Pb2SnZnTe4 [Pm] by r²SCAN -> density 5.963 g/cm³, mean distance to the nearest neighbour 2.834 Å, lattice constant a 6.696 Å, lattice constant b 4.318 Å, lattice constant c 11.16 Å, β of the conventional cell 107.0 °
Ti5MoN6 [P-3m1] by r²SCAN -> density 6.066 g/cm³, mean distance to the nearest neighbour 2.113 Å, lattice constant a 2.989 Å, lattice constant c 14.84 Å, mean distance from the Mo site to its 6 nearest neighbours 2.185 Å
Ta2NbC3 [Immm] by r²SCAN -> density 12.18 g/cm³, mean distance to the nearest neighbour 2.226 Å, lattice constant a 3.158 Å, lattice constant b 4.470 Å, lattice constant c 9.484 Å, mean distance from the Nb site to its 6 nearest neighbours 2.248 Å
AuCdCuZn [F-43m] by r²SCAN -> density 11.68 g/cm³, mean distance to the nearest neighbour 2.725 Å, lattice constant a 6.293 Å, mean distance from the Cd site to its 8 nearest neighbours 2.725 Å
KLiBe2Sb2 [P-3m1] by r²SCAN -> density 3.849 g/cm³, mean distance to the nearest neighbour 2.703 Å, lattice constant a 4.200 Å, lattice constant c 8.688 Å, mean distance from the Sb site to its 3 nearest neighbours 2.495 Å
W2Mo [P4/mmm] by r²SCAN -> density 16.23 g/cm³, mean distance to the nearest neighbour 2.738 Å, lattice constant a 3.160 Å, lattice constant c 9.499 Å, mean distance from the W site to its first shell of neighbours 2.892 Å
Hf2Zr2CN3 [Pmm2] by r²SCAN -> density 10.21 g/cm³, mean distance to the nearest neighbour 2.276 Å, lattice constant a 3.243 Å, lattice constant b 4.580 Å, lattice constant c 6.496 Å, mean distance from the Zr site to its 6 nearest neighbours 2.307 Å
Al2TeS4 [C2/m] by HSE06+D3 -> density 3.030 g/cm³, mean distance to the nearest neighbour 2.294 Å, lattice constant a 12.53 Å, lattice constant b 3.707 Å, lattice constant c 9.136 Å, β of the conventional cell 126.8 °
PbSnSeTe [P2_1/m] by HSE06 -> density 7.184 g/cm³, mean distance to the nearest neighbour 3.058 Å, lattice constant a 7.668 Å, lattice constant b 4.430 Å, lattice constant c 7.687 Å, β of the conventional cell 109.5 °
CsRbAsBr5 [Imm2] by r²SCAN -> density 3.716 g/cm³, mean distance to the nearest neighbour 2.855 Å, lattice constant a 7.974 Å, lattice constant b 8.026 Å, lattice constant c 9.673 Å, mean distance from Cs to its 10 nearest neighbours 3.783 Å
Cd4Be2STe5 [P3m1] by r²SCAN -> density 5.329 g/cm³, mean distance to the nearest neighbour 2.614 Å, lattice constant a 4.338 Å, lattice constant c 21.75 Å, mean distance from the Be site to its 4 nearest neighbours 2.539 Å
BaRuCuGe2 [I-4m2] by r²SCAN -> density 6.943 g/cm³, mean distance to the nearest neighbour 2.629 Å, lattice constant a 4.027 Å, lattice constant c 13.19 Å, mean distance from the Cu site to its 4 nearest neighbours 2.424 Å
NbO-type WN, under biaxial strain of -2% in the (001) plane by r²SCAN -> density 14.78 g/cm³, mean distance to the nearest neighbour 2.009 Å, shortest distance from W to its first shell of neighbours 2.009 Å, longest distance from W to its first shell of neighbours 2.065 Å, strain normal to the (001) plane 0.703 % [experimental value: unstrained WN (hexagonal, P-6m2): density = 15940 kg/m³]
ScPdAg [P6_3/mmc] by r²SCAN -> density 8.114 g/cm³, mean distance to the nearest neighbour 2.733 Å, lattice constant a 4.703 Å, lattice constant c 5.539 Å, mean distance from the Ag site to its 12 nearest neighbours 3.002 Å
ThOF2 [Pmmn] by HSE06 -> density 9.421 g/cm³, mean distance to the nearest neighbour 2.380 Å, lattice constant a 3.875 Å, lattice constant b 4.698 Å, lattice constant c 5.539 Å, mean distance from the O site to its 16 nearest neighbours 2.873 Å [experimental value: ThOF2 (phase not stated): density = 9.1 g/cm³]
InBiO3 [R-3] by r²SCAN -> density 8.617 g/cm³, mean distance to the nearest neighbour 2.188 Å, lattice constant a 5.831 Å, lattice constant c 14.60 Å, mean distance from the In site to its 6 nearest neighbours 2.208 Å
Li2Ca2Br5Cl [P1] by r²SCAN -> density 3.215 g/cm³, mean distance to the nearest neighbour 2.640 Å, lattice constant a 6.979 Å, lattice constant b 7.019 Å, lattice constant c 7.517 Å, mean distance from Cl to its 4 nearest neighbours 2.743 Å
WAs2 [P6_422] by PBEsol -> density 11.60 g/cm³, mean distance to the nearest neighbour 2.691 Å, lattice constant a 4.685 Å, lattice constant c 7.537 Å, mean distance from the W site to its 10 nearest neighbours 2.763 Å
γ-Si3N4 [Fd-3m], uniaxial strain ∥ [001]: +0.8% by r²SCAN -> density 4.017 g/cm³, mean distance to the nearest neighbour 1.804 Å, shortest distance from Si to its first shell of neighbours 1.776 Å, longest distance from Si to its first shell of neighbours 1.889 Å, mean transverse strain -0.206 % [experimental value: unstrained Si3N4 (γ, Fd-3m): density = 4 g/cm³]
chalcopyrite LiAlTe2 by r²SCAN -> density 3.978 g/cm³, mean distance to the nearest neighbour 2.665 Å, lattice constant a 6.389 Å, lattice constant c 11.83 Å, mean distance from the Te site to its 4 nearest neighbours 2.701 Å [experimental value: a = 6.351, c = 11.691 Å]
W2RhAl [I4/mmm] by PBEsol -> density 14.06 g/cm³, mean distance to the nearest neighbour 2.610 Å, lattice constant a 3.691 Å, lattice constant c 8.629 Å, mean distance from the Al site to its 12 nearest neighbours 2.762 Å
TlPbI3 [R-3] by PBEsol -> density 5.880 g/cm³, mean distance to the nearest neighbour 3.239 Å, lattice constant a 8.213 Å, lattice constant c 22.98 Å, mean distance from the Pb site to its 6 nearest neighbours 3.209 Å [experimental value: TlPbI3 (Cmcm): density = 6.44 g/cm³ (X-ray density from unit cell)]
SnCSi3 [Cm] by r²SCAN -> density 3.977 g/cm³, mean distance to the nearest neighbour 2.067 Å, lattice constant a 12.37 Å, lattice constant b 3.672 Å, lattice constant c 9.008 Å, β of the conventional cell 118.6 °
BaSrAl3GaO8 [P3] by r²SCAN -> density 4.325 g/cm³, mean distance to the nearest neighbour 1.901 Å, lattice constant a 5.297 Å, lattice constant c 7.957 Å, mean distance from Al to its 4 nearest neighbours 1.760 Å, mean distance from Ga to its 4 nearest neighbours 1.836 Å